Simulation summary

Hg$_{4}$Zn$_{2}$S$_{3}$Te$_{3}$ [P3m1]; PET-MAD-S 1.6 (machine-learned potential) (remark: without LO-TO splitting); highest zone-center phonon frequency 303 cm⁻¹
TiZrCa$_{2}$O$_{6}$ [P4/mmm]; SevenNet-l3i5 (machine-learned potential) (remark: without LO-TO splitting); highest zone-center phonon frequency 797 cm⁻¹
SnSe, sheet; PBEsol (remark: without LO-TO splitting); highest zone-center phonon frequency 197 cm⁻¹
GaY$_{3}$N$_{4}$ [R$\bar{3}$m]; MACE-MPA-0 (machine-learned potential) (remark: without LO-TO splitting); highest zone-center phonon frequency 545 cm⁻¹
ZnTe [F-43m]; PBE (remark: without LO-TO splitting); highest zone-center phonon frequency 173 cm⁻¹ [experimental value: highest zone-centre phonon = 177 cm⁻¹ (zinc blende, single crystal, 300 K, off-resonance Raman)]
ScYN$_{2}$ [P4/mmm]; MACE-MPA-0 (machine-learned potential) (remark: without LO-TO splitting); highest zone-center phonon frequency 518 cm⁻¹
Hg$_{3}$ScC [Pm$\bar{3}$m]; LDA (remark: without LO-TO splitting); highest zone-center phonon frequency 330 cm⁻¹
Ga$_{3}$In$_{2}$As$_{5}$ [C2]; r2SCAN+SOC (remark: without LO-TO splitting); highest zone-center phonon frequency 257 cm⁻¹ [experimental value: In0.4Ga0.6As (alloy, F-43m): highest zone-centre phonon = 260 cm⁻¹ (far-infrared reflectivity)]